| Formula | Symmetry | measured | Functional | Remark | Energy of formation [eV/atom] |
|---|---|---|---|---|---|
| Pb1 Se1 Te1 Zn1 | No. 156 | - | WC | doubtful: it includes the strain energy of another functional's geometry | -0.31 |
| Mg1 O2 Zn1 | No. 227 | - | PBEsol | - | -2.11 |
| Al1 B5 N3 P3 | No. 38 | - | rVV10 | - | -0.02 |
| cubic strontium titanate | - | formation enthalpy -1671 kJ/mol, or -3.463 eV/atom (298 K, Kubaschewski's thermochemical tables) | RPBE | doubtful: it includes the strain energy of another functional's geometry | -2.95 |